Computed values

sodalite-type Al₆Cd₄O₁₂Te(110) slab
functional: DFT-r2SCAN
surface energy: 1.32 J/m2

silver aluminum telluride (I-42d, tetragonal)
functional: HSEsol
calculated least direct gap: 2.09 eV
calculated band gap with spin-orbit coupling: 1.88 eV
density: 5.43 g/cm³
energy above competing phases: -61 meV/atom
lab value: band gap 2.27 eV (300 K, room-temperature measurement quoted from Tell et al.), band gap 2.27 eV

SmCuS2 (P21/c)
functional: DFT-HSE06
remark: 4f levels left out
calculated least direct gap: 2.09 eV
calculated band gap with spin-orbit coupling: 2.08 eV

Rb2K12Se7 (P-6)
functional: DFT-r2SCAN
shear modulus: 7 GPa
Young's modulus: 19 GPa